| Crystal | Symmetry | Case | Functional | Remark | Result | observed |
|---|---|---|---|---|---|---|
| Cd3Be2Se4Te | R3m | - | r²SCAN | - | volume 25.2 Å³/atom | - |
| Pd3InSn2 | P-6m2 | - | r²SCAN | - | volume 20.5 Å³/atom | - |
| AgFeIr2 | Fm-3m | - | SOGGA | - | density of states within about 0.2 eV of the Fermi level 0.992 states/eV per atom; mean Fermi velocity 3.103 10⁵ m/s; spin polarisation near the Fermi level 62.92 %; largest spin moment on one atom 2.898 μB | - |
| LaGaN2 | P3121 | -2.4% strain applied along the [0001] axis | DD-r2SCANH | - | theoretical band gap 4.12 eV | - |
| W2MoGe6 | C222 | - | PBEsol | - | shear modulus (Hill average) 109.6 GPa; Young's modulus (Hill average) 274.8 GPa; Poisson's ratio (Hill average) 0.254; longitudinal speed of sound in a polycrystal 5.459 km/s; transverse speed of sound in a polycrystal 3.137 km/s; elastic Debye temperature 421.5 K | - |
| Hf7Mo | P4/mmm | - | LDA | - | volume 19.9 Å³/atom | - |
| Mo2Ir3Co3 | Pm | - | PET-OMat-S (machine-learned potential) | without LO-TO splitting | highest zone-center phonon 239 cm-1 | - |
| MgScPt4Ga2 | Amm2 | - | optB88-vdW | doubtful: it includes the strain energy of another functional's geometry | formation energy -0.86 eV/atom | - |
| SnAsS3 | R-3 | using the SnPS3 cell parameters | LDA | - | theoretical smallest direct gap 0.766 eV | - |
| SrPbW2O8 | I-4 | using the BaSrW2O8 cell parameters | HSE06+BSE | - | binding energy of the lowest direct exciton 1.177 eV; energy of the lowest bright exciton 4.251 eV; refractive index at 589 nm with excitons 2.160 | - |
| Cu2TlAlSe4 | Aem2 | - | TM | - | density of states within about 0.4 eV of the Fermi level 0.171 states/eV per atom | - |
| Cu2HgSiSeTe3 | Cm | biaxial ε∥ = +2%, (100) plane | PBEsol | - | volume 26.7 Å³/atom | - |
| Pt4NiCd | P4/mmm | - | PBEsol | doubtful | magnetic moment 0.25 μB/atom | - |
| TiTa6Nb2 | P-3m1 | - | PET-OMat-S (machine-learned potential) | - | elastic constant C44 30.70 GPa; Poisson's ratio (Hill average) 0.421; longitudinal speed of sound in a polycrystal 3.929 km/s; transverse speed of sound in a polycrystal 1.452 km/s; elastic Debye temperature 186.8 K | - |
| NbRu4Mo | C2/m | - | r²SCAN | - | elastic Debye temperature 373.5 K | - |
| chalcopyrite copper aluminum sulfide | I-42d | biaxial ε∥ = -1%, (110) plane | r²SCAN | - | lattice constant a 5.289 Å; lattice constant c 10.36 Å; density 3.545 g/cm³; mean distance to the nearest neighbour 2.261 Å; shortest distance from Cu to its first shell of neighbours 2.294 Å; longest distance from Cu to its first shell of neighbours 2.299 Å | unstrained CuAlS2 (I-42d): a = 5.312, c = 10.42 Å (diffraction); unstrained CuAlS2 (chalcopyrite, I-42d): density 3.47 g/cm³ |